Within r2SCAN meta-GGA, rhombohedral Mg3N2 (space group R-3c) is found to have a lattice parameter a of 5.378 Å, a c lattice constant of 14.25 Å, a mass density of 2.817 g/cc, an average nearest-neighbor distance of 2.086 Å, a d_min(Mg–first shell) of 2.086 Å and a largest Mg–ligand distance in the first coordination shell of 2.196 Å. In experiments on Mg3N2 (Ia-3), the density is 2.712 g/cm³ (298 K).
tetragonal HfTa2N (space group P4/nmm) (at p = 2 GPa) was studied in DFT-LDA, where its density of states N(E) averaged over approximately EF ± 0.2 eV equals 0.662 states/eV per atom.
fluorite-type SrCl2 ((001) in-plane biaxial strain of -3%) was studied in optB88-vdW, where its volume per atom equals 27.3 Å³/atom. As measured, unstrained SrCl2 (Fm-3m) has a volume of 28.23 Å³/atom (diffraction).
rhombohedral Ta2W5 (space group R-3m) was studied in OFR2, where its density of states N(E) averaged over approximately EF ± 0.2 eV equals 0.374 states/eV per atom.
Within SevenNet-0+D3(BJ) (machine-learned potential), rhombohedral Bi3AsSe6 (space group R3m) ((0001) in-plane biaxial strain of +1%) is found to have an energy difference ΔE with respect to the unstrained lattice of 1.105 meV atom⁻¹ and an average in-plane stress (σxx + σyy)/2 (tensile > 0) of 0.654 GPa.
3R-WSe2 (space group R3m) was studied in DFT-LDA, where its theoretical bandgap energy equals 0.89 eV. When WSe2 (phase not stated) is measured, the band gap is 1.2 eV (layer-type structure).
Sn4SSe7 (space group P3m1) was studied in rVV10 (remark: doubtful: the gap is so narrow that the bands may be inverted), where its CBM effective mass equals 0.26 m₀.
Within GGA-PBEsol, tetragonal InGa4N5 (space group I-4m2) (remark: doubtful) is found to have an average high-frequency dielectric constant of 6.758 and a n_avg (long-wavelength limit, mean over directions) of 2.599.
Within r2SCAN meta-GGA, rhombohedral InGa3P2Sb2 (space group R3m) is found to have a lowest zone-center optical phonon frequency (negative if imaginary) of 31.87 cm⁻¹.
Within rVV10, Te4Sb3AsCl4 (space group Cm) (-2% biaxial strain in the (001) plane) is found to have a largest Te–ligand distance in the first coordination shell of 3.102 Å and a strain perpendicular to the (001) plane of 2.174 %.
Within HSE06 hybrid DFT, tetragonal Cu2MnSiSe4 (space group I-42m) ((001) in-plane biaxial strain of -0.8%) (remark: without LO-TO splitting) is found to have a highest Γ-point phonon frequency of 422 cm⁻¹.
hexagonal MgHf4InN2 (space group P-6m2) (constrained to the MgTi4InN2 lattice) was studied in DFT-LDA, where its theoretical bandgap energy equals 0.00 eV.
Within GGA-PBEsol, orthorhombic NbZr3 (space group Pmm2) is found to have a density of states N(E) averaged over approximately EF ± 0.2 eV of 1.177 states/eV per atom, an average Fermi velocity of 3.450 10⁵ m/s, a direction-averaged Drude plasma frequency of 4.861 eV and a ρ0λ averaged over transport directions of 9.513 10⁻¹⁶ Ω m².
Within WC, orthorhombic MgCuZn (space group Imma) is found to have a density of states N(E) averaged over approximately EF ± 0.2 eV of 0.240 states/eV per atom.
trigonal RaCd2P2 (space group P-3m1) was studied in PET-MAD-S 1.6 (machine-learned potential), where its E_f equals -0.62 eV atom⁻¹.
Within OFR2, trigonal RbMoTeO6 (space group P312) (+1% [0001] uniaxial strain) is found to have a density of states N(E) averaged over approximately EF ± 0.2 eV of 0.197 states/eV per atom.